First-principles data

| Compound | Space group | Case | Functional | Remark | Result | lab value |
|---|---|---|---|---|---|---|
| CaAuZn2Ga | I4mm | on the lattice of SrAuZn2Ga | PET-OMat-S (machine-learned potential) | - | elastic stiffness c44 15.39 GPa; νH 0.358; longitudinal sound velocity vl (polycrystalline) 3.188 km/s; shear sound speed (polycrystalline) 1.498 km/s; Debye temperature from elastic constants 180.6 K | - |
| rhombohedral CuAg6 | R-3 | - | PET-MAD-S 1.6 (machine-learned potential) | - | elastic stiffness c44 26.69 GPa; νH 0.344; longitudinal sound velocity vl (polycrystalline) 3.658 km/s; shear sound speed (polycrystalline) 1.783 km/s; Debye temperature from elastic constants 233.7 K | - |
| PbTe | Cmcm | - | DFT (PBEsol) | - | elastic stiffness c44 38.43 GPa; energy relative to the NiAs-type phase 1.19 meV per atom; νH 0.298; longitudinal sound velocity vl (polycrystalline) 2.907 km/s; shear sound speed (polycrystalline) 1.560 km/s; Debye temperature from elastic constants 160.1 K | PbTe (Fm-3m): Poisson's ratio = 0.256 (isotropic average of measured elastic constants), longitudinal speed of sound = 2807 m/s; PbTe (NaCl type, Fm-3m): transverse speed of sound = 1600 m/s, or 1.6 km/s; PbTe (rocksalt, Fm-3m): Debye temperature = 168 K (single crystal, calorimetric, thermal relaxation calorimetry) |
| trigonal Hg4Cd2S5Se | P3m1 | - | Stillinger-Weber (force field) | - | elastic stiffness c44 24.81 GPa; νH 0.310; longitudinal sound velocity vl (polycrystalline) 3.835 km/s; shear sound speed (polycrystalline) 2.010 km/s; Debye temperature from elastic constants 227.5 K | - |
| Ca2PdAu3Cd2 | P3m1 | - | MACE-MPA-0 (machine-learned potential) | - | elastic stiffness c44 20.27 GPa; νH 0.338; longitudinal sound velocity vl (polycrystalline) 3.073 km/s; shear sound speed (polycrystalline) 1.518 km/s; Debye temperature from elastic constants 180.2 K | - |
| Ni2Co3 | I4/mmm | - | PET-OMat-S (machine-learned potential) | - | elastic stiffness c44 138.7 GPa; νH 0.266; longitudinal sound velocity vl (polycrystalline) 5.835 km/s; shear sound speed (polycrystalline) 3.296 km/s; Debye temperature from elastic constants 493.6 K | - |
| cubic PdRuSc2 | Fm-3m | - | vdW-DF-C09 | - | elastic stiffness c44 57.17 GPa; νH 0.328; longitudinal sound velocity vl (polycrystalline) 5.418 km/s; shear sound speed (polycrystalline) 2.744 km/s; Debye temperature from elastic constants 359.7 K | - |
| tetragonal TiLa2N2S2 | I4/mmm | - | PET-OMAD-S (machine-learned potential) | - | elastic stiffness c44 28.18 GPa; νH 0.292; longitudinal sound velocity vl (polycrystalline) 5.066 km/s; shear sound speed (polycrystalline) 2.745 km/s; Debye temperature from elastic constants 353.4 K | - |
| hexagonal Nb6HfP4 | P-6m2 | - | MACE-MPA-0 (machine-learned potential) | doubtful: the cell is unstable against strain in DFT | elastic stiffness c44 90.76 GPa; νH 0.345; longitudinal sound velocity vl (polycrystalline) 6.356 km/s; shear sound speed (polycrystalline) 3.091 km/s; Debye temperature from elastic constants 408.5 K | - |
| cubic LiRu2Nb | Fm-3m | on the lattice of NbRu2Zn | r2SCAN meta-GGA | - | elastic stiffness c44 55.18 GPa; νH 0.342; longitudinal sound velocity vl (polycrystalline) 5.349 km/s; shear sound speed (polycrystalline) 2.623 km/s; Debye temperature from elastic constants 359.3 K | - |
| Cu4MnTe4 | I-42m | - | SevenNet-0 (machine-learned potential) | - | elastic stiffness c44 16.78 GPa; νH 0.391; longitudinal sound velocity vl (polycrystalline) 3.250 km/s; shear sound speed (polycrystalline) 1.374 km/s; Debye temperature from elastic constants 160.5 K | - |
| cubic Zn2AgLa | Fm-3m | - | PBEsol+SOC | - | elastic stiffness c44 16.88 GPa; νH 0.388; longitudinal sound velocity vl (polycrystalline) 3.532 km/s; shear sound speed (polycrystalline) 1.513 km/s; Debye temperature from elastic constants 187.9 K | - |
| tetragonal Ni5Fe2V | I4/mmm | - | PET-OMat-S (machine-learned potential) | - | elastic stiffness c44 128.8 GPa; νH 0.285; longitudinal sound velocity vl (polycrystalline) 5.892 km/s; shear sound speed (polycrystalline) 3.229 km/s; Debye temperature from elastic constants 478.7 K | - |
| rhombohedral ordered InP0.5As0.5 | R-3m | - | DFT (PBEsol) | - | elastic stiffness c44 23.29 GPa; νH 0.281; Vickers hardness (empirical model) 4.238 GPa; longitudinal sound velocity vl (polycrystalline) 4.231 km/s; shear sound speed (polycrystalline) 2.335 km/s; Debye temperature from elastic constants 258.0 K | - |
| Hf5C4N | R-3m | - | PET-OMat-S (machine-learned potential) | - | elastic stiffness c44 181.2 GPa; νH 0.203; longitudinal sound velocity vl (polycrystalline) 6.069 km/s; shear sound speed (polycrystalline) 3.705 km/s; Debye temperature from elastic constants 526.6 K | - |
| rhombohedral Cu3PtNi3 | R3m | - | SevenNet-l3i5 (machine-learned potential) | - | elastic stiffness c44 47.85 GPa; νH 0.351; longitudinal sound velocity vl (polycrystalline) 4.777 km/s; shear sound speed (polycrystalline) 2.291 km/s; Debye temperature from elastic constants 333.4 K | - |
| rhombohedral Hg3MgS2Se2 | R3m | on the lattice of MgCd3S2Se2 | r2SCAN meta-GGA | - | elastic stiffness c44 12.52 GPa; νH 0.388; longitudinal sound velocity vl (polycrystalline) 3.419 km/s; shear sound speed (polycrystalline) 1.465 km/s; Debye temperature from elastic constants 165.5 K | - |
| CsNaTlBi | R3m | - | MACE-MPA-0 (machine-learned potential) | - | elastic stiffness c44 4.71 GPa; νH 0.297; longitudinal sound velocity vl (polycrystalline) 1.766 km/s; shear sound speed (polycrystalline) 0.949 km/s; Debye temperature from elastic constants 90.08 K | - |
| cubic AlAg2Ti | Fm-3m | on the lattice of TiCu2Al | HSE06 hybrid DFT | - | elastic stiffness c44 152.2 GPa; νH 0.396 | - |
| tetragonal Pd5CoSi3 | I-4m2 | - | PET-OMat-S (machine-learned potential) | - | elastic stiffness c44 41.96 GPa; νH 0.356; longitudinal sound velocity vl (polycrystalline) 5.192 km/s; shear sound speed (polycrystalline) 2.453 km/s; Debye temperature from elastic constants 332.8 K | - |
| rhombohedral Pd3Mn2Fe2 | R3m | - | MACE-MPA-0 (machine-learned potential) | not the ground state | elastic stiffness c44 46.88 GPa; νH 0.316; longitudinal sound velocity vl (polycrystalline) 4.356 km/s; shear sound speed (polycrystalline) 2.259 km/s; Debye temperature from elastic constants 312.0 K | - |
| hexagonal In4Pt6CaSr | P6/mmm | - | HSE06 hybrid DFT | - | elastic stiffness c44 53.27 GPa; νH 0.289; longitudinal sound velocity vl (polycrystalline) 4.099 km/s; shear sound speed (polycrystalline) 2.233 km/s; Debye temperature from elastic constants 270.1 K | - |
| tetragonal Cu2Co2MoTa3 | P4mm | - | r2SCAN meta-GGA | - | elastic stiffness c44 84.87 GPa; maximum local spin moment 1.257 Bohr magnetons | - |
| hexagonal CdSe | P63/mmc | started as C2/m | DFT-LDA | - | elastic stiffness c44 17.51 GPa; νH 0.389 | CdSe (P63mc): Poisson's ratio = 0.37 |